Computed values

At the DFT-LDA level, Rb2AlH5 (P4/mmm) shows a calculated minimum direct band gap of 2.437 eV.
At the DFT (PBEsol) level, BaMgZrSe4 (P4/nbm) ((001) in-plane biaxial strain of +1.6%) shows a calculated minimum direct band gap of 2.348 eV.
According to evGW0@r2SCAN, Li2TlGaS4 (I-4) (at the lattice parameters of Li2TlGaSe4) has a calculated minimum direct band gap of 3.051 eV.
According to DD-r2SCANH, HfW2O8 (P-3m1) (-1.6% biaxial strain in the (0001) plane) has a calculated minimum direct band gap of 6.835 eV.
According to SG4, BeCuAgGeS4 (I-4) has a calculated minimum direct band gap of 0.475 eV.
According to DFT-LDA, Hf2PtSe3STe2 (Cm) ((001) in-plane biaxial strain of +1%) (remark: doubtful: the gap is so narrow that the bands may be crossed or inverted) has a calculated minimum direct band gap of 0.373 eV.
At the DD-RSH-CAM level, Rb2ZrCl2Br4 (C2/m) shows a calculated minimum direct band gap of 5.678 eV.
According to revM06, Ga2GeSe (I-42d) (external pressure of 8 GPa) has a calculated minimum direct band gap of 3.239 eV.
Experimentally, TaNO (P21/c) has a smallest direct gap of 2.67 eV (powder, optical). According to HSE06 hybrid DFT, β-TaNO (P21/c) has a calculated minimum direct band gap of 3.375 eV.
According to HSE06 hybrid DFT, MgCu2SnTe4 (I-42m) has a calculated minimum direct band gap of 0.984 eV and a harmonic mean of the directional hole effective masses of 0.223 m_e.
At the PBE0-1/3 level, Mg2PtO4 (Cmmm) shows a calculated minimum direct band gap of 5.437 eV.
In the lab, MgO (Fm-3m) shows a band gap of 7.67 eV (rocksalt, direct). At the DFT (PBEsol) level, B1 MgO shows a calculated minimum direct band gap of 4.650 eV.
At the DFT-LDA level, CsHg2InSe4 (I222) shows a calculated minimum direct band gap of 1.042 eV.
At the HSE06 hybrid DFT level, Ge4SSe2Te (R3m) shows a calculated minimum direct band gap of 0.981 eV and a harmonic mean of the directional hole effective masses of 0.405 m_e.
At the TASK level, Al3PSb2 (I-4m2) ((001) in-plane biaxial strain of -1.5%) shows a calculated minimum direct band gap of 1.765 eV.
At the r2SCAN+D3(BJ)-ATM level, Sr4PBiO (I4mm) shows a calculated minimum direct band gap of 1.458 eV.
According to DD-r2SCANH+SOC, KCuS (Cmcm) has a calculated minimum direct band gap of 2.021 eV.
At the r2SCAN+D3(BJ) level, ordered Cd0.5Mg0.5S0.25Se0.75 (Amm2) shows a calculated minimum direct band gap of 2.063 eV.
At the HSE06+D3(BJ) level, LaH2I (R-3m) shows a calculated minimum direct band gap of 3.456 eV, a harmonic mean of the directional hole effective masses of 0.836 m_e, a Voigt–Reuss–Hill shear modulus of 25.53 GPa, a Young's modulus (Voigt–Reuss–Hill average) of 62.91 GPa, a second-order elastic constant C11 of 110.9 GPa and a second-order elastic constant C12 of 28.59 GPa.
According to BEEF-vdW, ordered ZrS0.25Te1.75 (P3m1) (remark: doubtful: the gap is so narrow that the bands may be crossed or inverted) has a calculated minimum direct band gap of 0.507 eV.
At the mTASK level, Rb2AcBiS4 (P2/m) (at 2 GPa) shows a calculated minimum direct band gap of 3.394 eV.
At the HSE06+D3(BJ) level, ordered WS1.5Te0.5 (Pm) shows a calculated minimum direct band gap of 1.923 eV, a Voigt–Reuss–Hill shear modulus of 52.16 GPa, a Young's modulus (Voigt–Reuss–Hill average) of 126.0 GPa and a VRH Poisson's ratio of 0.208.
At the AM05 level, LiBSe2 (I-42d) shows a calculated minimum direct band gap of 2.007 eV.
According to HSE06 hybrid DFT, GaAl3P2As2 (Amm2) (at 6 GPa) has a calculated minimum direct band gap of 2.052 eV.